hexagonal WMoSe4 [P-6m2, no. 187]
functional: MS2
computed bandgap energy: 0.97 eV
measured: Mo0.5W0.5Se2 (monolayer, P63/mmc): optical gap = 1.65 eV (monolayer, 12 K, photoluminescence)

trigonal Ga4Al2N3As3 [P3m1, no. 156], -2% biaxial strain in the (0001) plane
functional: r²SCAN
computed bandgap energy: 0.00 eV

rhombohedral ScIn3O6 [R3, no. 146], +3% biaxial strain in the (0001) plane, other dimensions held
functional: GGA-PBEsol
computed bandgap energy: 1.72 eV

HfSi4C5 [R3m], on the lattice of TiSi4C5
functional: GFN1-xTB (tight binding)
computed bandgap energy: 1.25 eV

trigonal GeSi5 [P3m1, no. 156]
functional: optB86b-vdW
computed bandgap energy: 0.35 eV

hexagonal Zr2TlC (zirconium thallium carbide) [P63/mmc, no. 194], +3% biaxial strain in the (11-20) plane
functional: GGA-PBEsol
computed bandgap energy: 0.00 eV

tetragonal Al2NP [P-4m2, no. 115], on the lattice of Ga2NP
functional: WC
computed bandgap energy: 1.01 eV

CsCl-type rubidium iodide [Pm-3m, no. 221]
functional: HSE06@PBE
computed bandgap energy: 4.32 eV
measured: RbI (rocksalt, Fm-3m): band gap = 6.1 eV

trigonal ZnSiN2 (zinc silicon nitride) [P3m1, no. 156]
functional: GW (G₀W₀@LDA)
computed bandgap energy: 2.03 eV

GaScO3 [R-3c]
functional: WC
computed bandgap energy: 2.97 eV

tetragonal GaSe (gallium(II) selenide) [I4/mcm, no. 140], +2.4% uniaxial strain along [110]
functional: PBE0
remark: doubtful
computed bandgap energy: 1.28 eV
measured: unstrained GaSe (P-6m2): band gap = 2.03 eV (300 K, quoted from Bube 1960)

rhombohedral InTe (indium monotelluride) [R3m, no. 160]
functional: LDA
computed bandgap energy: 0.17 eV
measured: InTe (tetragonal TlSe-type, I4/mcm): band gap = 0.4 eV (77 K, scanning tunnelling spectroscopy)

Rb2KFeF6 [Fm-3m], on the lattice of Rb2KScF6
functional: r²SCAN
computed bandgap energy: 2.76 eV

tetragonal Al2PSb [P-4m2, no. 115], +3.6% shear strain between [110] and [001]
functional: revPBE
computed bandgap energy: 0.60 eV

trigonal Mg2AsI [P3m1, no. 156], -2.25% biaxial strain in the (10-10) plane
functional: GW (G₀W₀@PBE)
computed bandgap energy: 2.43 eV

monoclinic SnPbSi4Ge6 [Pm, no. 6], -4.5% biaxial strain in the (010) plane, other dimensions held
functional: LAK
computed bandgap energy: 0.32 eV

rhombohedral AgSbS2 (silver antimony sulfide) [R-3, no. 148]
functional: GGA-PBEsol
computed bandgap energy: 0.33 eV
measured: AgSbS2 (phase not stated): band gap = 1.72 eV

Ba2PbSnO6 [Fm-3m]
functional: WC
computed bandgap energy: 0.00 eV

zinc-blende CdTe [F-43m], +4.5% shear strain between [110] and [001]
functional: HSE06@PBE
computed bandgap energy: 1.32 eV
measured: unstrained CdTe (sphalerite, F-43m): band gap = 1.5 eV (at Γ)

tetragonal ZrTiCu2 [P4mm, no. 99], +1% biaxial strain in the (001) plane
functional: GGA-PBE
computed bandgap energy: 0.00 eV

tetragonal La2Mn2O3Se2 [I4/mmm, no. 139], -3% uniaxial strain along [100]
functional: LDA
computed bandgap energy: 0.40 eV
measured: unstrained La2Mn2O3Se2 (I4/mmm): optical gap = 1.38 eV (powder, absorption onset)

HgBr2 [P42/nmc], -1% biaxial strain in the (001) plane
functional: r2SCAN+D3(BJ)
computed bandgap energy: 1.71 eV
measured: unstrained HgBr2 (Cmc21): band gap = 3.6 eV (diffuse reflectance)

MgSnO3 [C2/m], on the lattice of CdSnO3
functional: GGA-PBE
computed bandgap energy: 0.80 eV
measured: MgSnO3 (phase not stated): optical gap = 3.38 eV (film, direct allowed, spray-deposited from 1:1 Mg:Sn solution, annealed at 500 C, Tauc plot)

LaYGa2O6 [P4/mmm], at 2 GPa
functional: PBE0@PBE
computed bandgap energy: 5.52 eV